{"compound": "Ti6SeO5", "space_group": "No. 189", "system": "+2% biaxial strain parallel to (10-10)", "method": "r2SCAN meta-GGA", "lattice constant a [Å]": 5.061, "c lattice constant [Å]": 5.953, "mass per unit volume [g/cm^3]": 5.524, "mean NN distance [Å]": 2.206, "shortest O nearest-neighbour distance [Å]": 2.167, "longest O bond length in the first coordination shell [Å]": 2.387}
{"compound": "cadmium diphosphide (CdP2)", "space_group": "No. 33", "system": "-1.5% [010] uniaxial strain", "method": "r2SCAN meta-GGA", "lattice constant a [Å]": 9.979, "unit-cell parameter b [Å]": 5.351, "c lattice constant [Å]": 5.229, "mass per unit volume [g/cm^3]": 4.148, "mean NN distance [Å]": 2.297, "shortest Cd nearest-neighbour distance [Å]": 2.550, "expt.": "CdP2 (Pna21): a = 9.9, b = 5.408, c = 5.171 Å (diffraction, on the paper's own axes); unstrained CdP2 (α, Pna21): density = 4.19 g/cm³ (single crystal, directly measured density)"}
{"compound": "ordered PbSe0.5Te0.5", "space_group": "No. 166", "method": "DFT (PBEsol)", "lattice constant a [Å]": 4.434, "c lattice constant [Å]": 21.71, "mass per unit volume [g/cm^3]": 8.369, "mean NN distance [Å]": 3.101}
{"compound": "CsK3Cl4", "space_group": "Cmmm", "system": "+4.5% biaxial strain in the (010) plane", "method": "HSE06 hybrid DFT", "lattice constant a [Å]": 9.686, "unit-cell parameter b [Å]": 12.89, "c lattice constant [Å]": 4.817, "mass per unit volume [g/cm^3]": 2.165, "mean NN distance [Å]": 3.192, "shortest Cl nearest-neighbour distance [Å]": 3.097}
{"compound": "delta′-niobium nitride", "method": "r2SCAN meta-GGA", "lattice constant a [Å]": 2.969, "c lattice constant [Å]": 5.584, "mass per unit volume [g/cm^3]": 8.329, "mean NN distance [Å]": 2.211, "shortest N nearest-neighbour distance [Å]": 2.211, "longest N bond length in the first coordination shell [Å]": 2.211, "expt.": "a = 2.967, c = 5.538 Å (diffraction); NbN (fcc, Fm-3m): density = 8.47 g/cm³"}
{"compound": "ordered Ga0.5Al0.5P", "space_group": "No. 115", "method": "r2SCAN meta-GGA", "lattice constant a [Å]": 3.864, "c lattice constant [Å]": 5.457, "mass per unit volume [g/cm^3]": 3.233, "mean NN distance [Å]": 2.365, "shortest interatomic distance involving Ga [Å]": 2.367}
{"compound": "A15 Nb3Ge", "space_group": "Pm-3n", "method": "r2SCAN meta-GGA", "lattice constant a [Å]": 5.147, "mass per unit volume [g/cm^3]": 8.556, "mean NN distance [Å]": 2.650, "longest Ge bond length in the first coordination shell [Å]": 2.877, "expt.": "a = 5.142 Å (A15, CVD, unirradiated, about 76 at% Nb, X-ray diffraction), density = 8.47 g/cm³ (β-W type, X-ray density)"}
{"compound": "Sr2Ir2InSi (strontium iridium indium silicide)", "space_group": "No. 99", "method": "r2SCAN meta-GGA", "lattice constant a [Å]": 4.349, "c lattice constant [Å]": 7.728, "mass per unit volume [g/cm^3]": 7.984, "mean NN distance [Å]": 2.715, "avg. distance from In to its 4 NNs [Å]": 2.717}
{"compound": "B5P2AsBi2", "space_group": "No. 5", "method": "r2SCAN meta-GGA", "lattice constant a [Å]": 11.02, "unit-cell parameter b [Å]": 4.949, "c lattice constant [Å]": 7.787, "mass per unit volume [g/cm^3]": 6.704, "mean NN distance [Å]": 2.053, "conventional unit cell angle β [deg]": 134.7}
{"compound": "Ba2Ag intermetallic", "space_group": "No. 139", "method": "r2SCAN meta-GGA", "lattice constant a [Å]": 4.140, "c lattice constant [Å]": 15.31, "mass per unit volume [g/cm^3]": 4.841, "mean NN distance [Å]": 3.511}
{"compound": "AgPb2Br5", "space_group": "C2/c", "method": "r2SCAN meta-GGA", "lattice constant a [Å]": 16.70, "unit-cell parameter b [Å]": 7.164, "c lattice constant [Å]": 8.015, "mass per unit volume [g/cm^3]": 6.420, "mean NN distance [Å]": 2.901, "conventional unit cell angle β [deg]": 95.84, "expt.": "a = 16.697, b = 7.053, c = 7.982 Å (crystal structure determination, on the paper's own axes)"}
{"compound": "VMoNbS6", "space_group": "Cm", "method": "r²SCAN+D3(BJ)", "lattice constant a [Å]": 16.72, "unit-cell parameter b [Å]": 3.224, "c lattice constant [Å]": 6.281, "mass per unit volume [g/cm^3]": 4.443, "mean NN distance [Å]": 2.372, "conventional unit cell angle β [deg]": 107.4}
{"compound": "Sc3GaInN5", "space_group": "Imm2", "method": "r2SCAN meta-GGA", "lattice constant a [Å]": 3.163, "unit-cell parameter b [Å]": 4.525, "c lattice constant [Å]": 15.77, "mass per unit volume [g/cm^3]": 5.732, "mean NN distance [Å]": 2.202}
{"compound": "CsLiGeF6", "space_group": "No. 149", "system": "+1.5% biaxial strain parallel to (0001)", "method": "HSE06 hybrid DFT", "lattice constant a [Å]": 5.308, "c lattice constant [Å]": 6.452, "mass per unit volume [g/cm^3]": 3.444, "mean NN distance [Å]": 1.972, "shortest F nearest-neighbour distance [Å]": 1.808, "longest F bond length in the first coordination shell [Å]": 1.808}
{"compound": "CuAlSn2O6 (copper aluminum tin oxide)", "space_group": "No. 146", "system": "external pressure of 8 GPa", "method": "r2SCAN meta-GGA", "lattice constant a [Å]": 5.204, "c lattice constant [Å]": 13.35, "mass per unit volume [g/cm^3]": 6.746, "mean NN distance [Å]": 1.944, "shortest O nearest-neighbour distance [Å]": 1.881, "longest O bond length in the first coordination shell [Å]": 2.126}
{"compound": "BeHg3S4", "space_group": "I-42m", "system": "+1% biaxial strain in the (001) plane", "method": "HSE06 hybrid DFT", "lattice constant a [Å]": 5.707, "c lattice constant [Å]": 11.04, "mass per unit volume [g/cm^3]": 6.825, "mean NN distance [Å]": 2.295, "shortest Hg nearest-neighbour distance [Å]": 2.554, "longest Hg bond length in the first coordination shell [Å]": 2.588}
{"compound": "scheelite strontium tungstate", "space_group": "No. 88", "method": "r2SCAN meta-GGA", "lattice constant a [Å]": 5.432, "c lattice constant [Å]": 11.93, "mass per unit volume [g/cm^3]": 6.330, "mean NN distance [Å]": 1.918, "avg. distance from Sr to its 8 NNs [Å]": 2.597, "expt.": "a = 5.4, c = 11.91 Å (scheelite type), density = 6.372 g/cm³ (tetragonal, X-ray)"}
{"compound": "ordered Zr2PSe1.5S0.5", "space_group": "No. 6", "system": "-2.25% [100] uniaxial strain", "method": "r²SCAN+D3(BJ)", "lattice constant a [Å]": 6.288, "unit-cell parameter b [Å]": 3.738, "c lattice constant [Å]": 9.421, "mass per unit volume [g/cm^3]": 5.337, "mean NN distance [Å]": 2.612, "shortest P nearest-neighbour distance [Å]": 2.607}
{"compound": "ordered HgSe0.75S0.25", "space_group": "No. 38", "system": "-1.5% [010] uniaxial strain", "method": "r2SCAN meta-GGA", "lattice constant a [Å]": 4.361, "unit-cell parameter b [Å]": 10.47, "c lattice constant [Å]": 10.51, "mass per unit volume [g/cm^3]": 7.414, "mean NN distance [Å]": 2.602, "shortest S nearest-neighbour distance [Å]": 2.544}
{"compound": "TiNbO4 (titanium niobium oxide)", "space_group": "No. 119", "system": "+2% [001] uniaxial strain", "method": "DFT (PBEsol)", "lattice constant a [Å]": 3.880, "c lattice constant [Å]": 9.759, "mass per unit volume [g/cm^3]": 4.629, "mean NN distance [Å]": 1.984, "shortest Ti nearest-neighbour distance [Å]": 1.984, "longest Ti bond length in the first coordination shell [Å]": 2.022}
{"compound": "HfZrMoZn intermetallic", "space_group": "No. 99", "method": "r2SCAN meta-GGA", "lattice constant a [Å]": 3.393, "c lattice constant [Å]": 6.402, "mass per unit volume [g/cm^3]": 9.713, "mean NN distance [Å]": 2.860}
{"compound": "1T-HfS2", "space_group": "P-3m1", "system": "+3.6% uniaxial strain along [1-100]", "method": "r²SCAN+D3(BJ)", "lattice constant a [Å]": 3.713, "c lattice constant [Å]": 5.823, "mass per unit volume [g/cm^3]": 5.919, "mean NN distance [Å]": 2.536, "shortest Hf nearest-neighbour distance [Å]": 2.536, "longest Hf bond length in the first coordination shell [Å]": 2.570, "expt.": "unstrained HfS2 (hexagonal, P-3m1): a = 3.64, c = 5.84 Å, density = 6 g/cm³"}
{"compound": "zirconium tungstate (ZrW2O8)", "space_group": "No. 164", "method": "HSE06+D3", "remark": "doubtful: two programs disagree under rVV10", "lattice constant a [Å]": 5.882, "c lattice constant [Å]": 6.184}
{"compound": "ordered Mg0.25Cd0.5Hg0.25Te", "space_group": "No. 6", "method": "HSE06 hybrid DFT", "lattice constant a [Å]": 7.988, "unit-cell parameter b [Å]": 4.635, "c lattice constant [Å]": 8.000, "mass per unit volume [g/cm^3]": 5.703, "mean NN distance [Å]": 2.820, "conventional unit cell angle β [deg]": 109.3}